Computed values

r2SCAN+rVV10 run on C6HF2N3O6 in C2, #5 finished: volume per atom = 12.1 Å^3/atom
r2SCAN meta-GGA run on YMn2B2 in I4/mmm, #139 (remark: doubtful) finished: volume per atom = 12.9 Å^3/atom
vdW-DF-cx run on YB6 in Pm-3m, +2% biaxial strain in the (110) plane finished: density of states N(E) averaged over approximately E_F ± 0.2 eV = 0.126 states/eV per atom
GGA-PBEsol run on Ag6Si2O7 in P2/c finished: volume per atom = 13.1 Å^3/atom [experiment: volume 13.57 Å³/atom (diffraction)]
MACE-MPA-0 (machine-learned potential) run on WPt7 in Fm-3m, #225 finished: Hill shear modulus = 81.25 GPa, aggregate Young's modulus Y (VRH) = 221.9 GPa, C11 = 359.9 GPa, C12 = 232.4 GPa, C44 = 95.61 GPa, ν_VRH = 0.365
rev-vdW-DF2 run on SiF4 in C2/c, #15 finished: m_e* = 0.64 m₀
r2SCAN meta-GGA run on HfZr2Pt2NiAl3 in Amm2, #38 finished: volume per atom = 17.0 Å^3/atom
PET-OMat-S (machine-learned potential) run on TaPt4Al5 in P4/mmm, #123 finished: volume per atom = 15.1 Å^3/atom
r2SCAN+rVV10 run on BaHfSe3 in I4/mcm finished: computed electronic band gap = 1.24 eV
GGA-PBEsol run on Au2CdSiS3Se in Cm, #8 finished: longitudinal wave velocity of the polycrystalline aggregate = 3.188 km/s, S-wave velocity of the polycrystalline material = 1.494 km/s, elastic Debye temperature θ_D = 179.5 K
SevenNet-0 (machine-learned potential) run on ZrW2HfC4 in C2/m, #12 finished: volume per atom = 11.5 Å^3/atom
MS-B86bl run on CsVCl6 in F-43m, #216 finished: volume per atom = 42.5 Å^3/atom